First-principles data

Formula, Space group, measured, Theory, Cell volume per atom [Å3/atom]
Pb7GaSn intermetallic, P312, -, GGA-PBEsol, 28.4
SnGe4Si, I-4m2, -, HSE, 24.2
TiTa5Ge3 (titanium tantalum germanide), R3, -, GGA-PBEsol, 17.5
In3GaSe2S2, Cm, -, rev-vdW-DF2, 24.6
Ti4IrRh intermetallic, P4/mmm, -, PET-OMAD-S (machine-learned potential), 14.9
Ti3Pd3Ge2Si, P-62m, -, GGA-PBEsol, 14.9
SnGe2 (tin germanide), I41/amd, -, r²SCAN, 26.8
Sc2Te3 (scandium telluride), C2/c, "Sc2Te3 (Fddd): volume = 29.41 Å³/atom (298 K, diffraction)", HSE, 30.1
Fe3CoPtNi3, Pmm2, -, r²SCAN, 11.8
Ga2Si2O7, P21/c, -, SevenNet-l3i5 (machine-learned potential), 11.4
Sr4Pb4S4TeSe3, R3m, -, HSE, 29.5
Y3InN (yttrium indium nitride), Pm-3m, -, GGA-PBEsol, 21.6